Computed values

Ag2 Au7 Sn3 in P3m1 by MACE-MPA-0 (machine-learned potential) (remark: without LO-TO splitting) -> highest optical phonon frequency at Γ 118 1/cm
InGaS2 in P-6m2, +4.5% biaxial strain in the (0001) plane by PBE+D3(BJ) (remark: without LO-TO splitting) -> highest optical phonon frequency at Γ 302 1/cm
rock-salt MgSe in Fm-3m by DFT-LDA (remark: without LO-TO splitting) -> highest optical phonon frequency at Γ 198 1/cm
eitelite Na2MgC2O6, at 5 GPa by DFT (r2SCAN) (remark: without LO-TO splitting) -> highest optical phonon frequency at Γ 1477 1/cm
C2 Hf1 Zr1 in P4/mmm, -3.6% uniaxial strain along [001] by PET-MAD-S 1.6 (machine-learned potential) (remark: without LO-TO splitting) -> highest optical phonon frequency at Γ 614 1/cm
WMoO6 in P4mm by vdW-DF-cx (remark: without LO-TO splitting) -> highest optical phonon frequency at Γ 1009 1/cm
hexagonal CdSe, +2% uniaxial strain along [0001] by rev-vdW-DF2 (remark: without LO-TO splitting) -> highest optical phonon frequency at Γ 172 1/cm
B2 N1 P1 in P3m1, +1% uniaxial strain along [1-100] by GFN1-xTB (tight binding) (remark: without LO-TO splitting) -> highest optical phonon frequency at Γ 933 1/cm
rock-salt HfC in Fm-3m by DFT (r2SCAN) (remark: without LO-TO splitting) -> highest optical phonon frequency at Γ 421 1/cm
Pt1 S4 Sn1 in P-3m1 by PBE+D3(BJ) (remark: without LO-TO splitting) -> highest optical phonon frequency at Γ 348 1/cm
Li2SrTa2O7 in I4/mmm by DFT-LDA (remark: without LO-TO splitting) -> highest optical phonon frequency at Γ 814 1/cm
rock-salt AgCl in Fm-3m, on the lattice of AgBr by PET-MAD-S 1.6 (machine-learned potential) (remark: without LO-TO splitting) -> highest optical phonon frequency at Γ 62 1/cm; vs measured: unstrained AgCl (Fm-3m): highest zone-centre phonon = 105 cm⁻¹ (290 K, far-infrared reflection)
Cl3 F3 Y2 in P-6m2 by DFT (PBEsol) (remark: without LO-TO splitting) -> highest optical phonon frequency at Γ 382 1/cm
I1 Mg2 P1 in R3m by PBE+D3(BJ) (remark: without LO-TO splitting) -> highest optical phonon frequency at Γ 412 1/cm
Mg1 Nb1 O6 Ta1 in P-42_1m by MACE-MPA-0 (machine-learned potential) (remark: without LO-TO splitting) -> highest optical phonon frequency at Γ 855 1/cm
N2 Si1 Zn1 in P3m1, -1.6% uniaxial strain along [1-100] by PET-OMAD-S (machine-learned potential) (remark: without LO-TO splitting) -> highest optical phonon frequency at Γ 1007 1/cm